* hafnium zirconium titanium oxide (HfZr$_{2}$TiO$_{8}$) (space group P$\bar{4}$2m), uniaxial [001] strain of -0.75%: GGA-PBEsol computed lowest direct bandgap 3.407 eV
* C49 TiSi2 (space group Cmcm), -2% uniaxial strain along [010]: GGA-PBE volume 14 Å³ per atom [measured: unstrained TiSi2 (Fddd): volume 14.14 Å³/atom (diffraction)]
* YZn (space group Pm-3m), on the lattice of LaZn: DFT-LDA (remark: doubtful) Fermi-surface average of v$_{F}$ 2.995 10⁵ m/s
* lithium scandium bismuth oxide (LiScBi$_{2}$O$_{7}$) (space group C2): WC computed E$_{gap}$ 0.8 eV
* W$_{4}$S$_{7}$Se (space group Pm), uniaxial [010] strain of +1%: GFN1-xTB (tight binding) electron band mass 0.62 m_0
* HfSSe (space group P2/m): PBE+D3(BJ) volume 23 Å³ per atom
* SnSi3 (space group P21/m): DFT-LDA near-Fermi-level density of states (DOS, window half-width ≈ 0.2 eV) 0.200 states/eV per atom
* 3C-Ag, uniaxial [001] strain of +1%: GGA-PBE near-Fermi-level density of states (DOS, window half-width ≈ 0.2 eV) 0.274 states/eV per atom, Fermi-surface average of v$_{F}$ 13.93 10⁵ m/s, strain energy E$_{s}$ 0.043 meV atom⁻¹, uniaxial stress (tension positive) 0.293 GPa
* InCuGeSe$_{4}$ (space group I$\bar{4}$), under biaxial strain of +2% in the (001) plane: r²SCAN strain energy E$_{s}$ 2.151 meV atom⁻¹, average in-plane stress (tensile positive) 0.704 GPa
* lanthanum titanium manganese oxide (La$_{2}$TiMnO$_{6}$) (space group P4/mmm): r²SCAN computed E$_{gap}$ 0.0 eV
* CaF2 (space group Fm-3m): GW (G0W0@PBE) computed lowest direct bandgap 10.72 eV [measured: smallest direct gap 11.7 eV (fluorite, single crystal, Γ15-Γ1 interband transition, above exciton peak, reflection spectra)]
* Zn$_{4}$GeS$_{6}$ (space group Cc): HSE06@PBE computed lowest direct bandgap 2.342 eV
* TiGeO$_{4}$ (space group Pmn2$_{1}$): PBE+U reciprocal of the direction-averaged inverse hole effective mass 1.651 m_0
* Mg-W compound MgW (space group Cmmm): DFT-LDA lowest zone-centre optic mode frequency (negative when imaginary) 114.9 cm^-1
* InTe-II, under an applied pressure of 2 GPa: GGA-PBEsol unit cell dimension a 6.084 Å, D$_{calc}$ 7.152 g cm⁻³, average nearest-neighbor distance ⟨d$_{NN}$⟩ 3.042 Å, shortest In nearest-neighbour distance 3.042 Å, first-shell In bond distance (max.) 3.042 Å, volume change -3.727 % [measured: InTe (Fm-3m) at ambient pressure: a = 6.177 Å (298 K); InTe (tetragonal, I4/mcm) at ambient pressure: density 6.29 g/cm³]
* Pb$_{2}$SiGe$_{3}$ (space group P3m1): GGA-PBE E$_{f}$ 0.3 eV per atom
* AlInPAs (space group Pmm2): AM05 computed lowest direct bandgap 1.084 eV
* Cd$_{2}$SeTe (space group R$\bar{3}$m), strained +3% in shear between [1$\bar{1}$00] and [0001]: r²SCAN near-Fermi-level density of states (DOS, window half-width ≈ 0.2 eV) 0.224 states/eV per atom, Fermi-surface average of v$_{F}$ 4.134 10⁵ m/s, strain energy E$_{s}$ 2.225 meV atom⁻¹, shear stress 0.930 GPa
* cubic perovskite SnCsI$_{3}$: r²SCAN volume 49 Å³ per atom [measured: SnCsI3 (Pnma): volume 43.59 Å³/atom (300 K, diffraction)]
* WSeTe (space group P6$_{3}$mc): optB88-vdW volume 24 Å³ per atom
* Ga5AlP6 (space group Cm): GGA-PBE volume 21 Å³ per atom
* iron nickel boride (Fe$_{3}$NiB$_{2}$) (space group Cmcm), (001) biaxial strain, ε$_{∥}$ = +2%, ε$_{⊥}$ = 0: DFT-LDA computed E$_{gap}$ 0.0 eV
* TaWC (space group P3m1): GGA-PBEsol D$_{calc}$ 16.14 g cm⁻³, average nearest-neighbor distance ⟨d$_{NN}$⟩ 2.133 Å, unit cell dimension a 3.073 Å, unit cell dimension c 4.741 Å, ⟨d$_{NN}$⟩ (Ta site, 3-fold coordination) 2.163 Å
* tungsten telluride (WTe$_{2}$), 2D sheet, both in-plane lattice constants changed by +1%: WC lowest zone-centre optic mode frequency (negative when imaginary) 119.3 cm^-1
* wurtzite CdS (space group P6$_{3}$mc): GGA-PBEsol (remark: without LO-TO splitting) highest Γ-point phonon frequency 296 cm^-1 [measured: CdS (F-43m): highest zone-centre phonon 246 cm⁻¹ (film, 4.1 nm, 100 K, in situ resonant Raman)]
* InGa3Sb3As (space group Amm2): GGA-PBEsol E$_{f}$ -0.1 eV per atom
* delafossite CuRhO2 (space group R-3m), +1.6% uniaxial strain along [1-100], other dimensions held: r²SCAN average nearest-neighbor distance ⟨d$_{NN}$⟩ 1.894 Å, shortest Cu nearest-neighbour distance 1.839 Å, first-shell Cu bond distance (max.) 1.839 Å
* cubic Ca2AuN (space group #225): HSE06@PBE computed E$_{gap}$ 0.9 eV
* magnesium zinc oxide (MgZn$_{3}$O$_{4}$) (space group Cm), 46% unlike-species pairs, Cm ordering: GGA-PBEsol D$_{calc}$ 4.980 g cm⁻³, average nearest-neighbor distance ⟨d$_{NN}$⟩ 1.969 Å, unit cell dimension a 10.40 Å, lattice constant b 6.490 Å, unit cell dimension c 7.648 Å, ∠(a, c) of the conventional cell 132.7 deg
* ZnSiN$_{2}$ (space group R3m): GGA-PBEsol (remark: doubtful: it includes the strain energy of another functional's geometry) E$_{f}$ -0.6 eV per atom
* LiBe2CdGe (space group P4/nmm): GGA-PBE computed E$_{gap}$ 0.0 eV
* InLiO (space group P4/mmm): GGA-PBEsol volume 13 Å³ per atom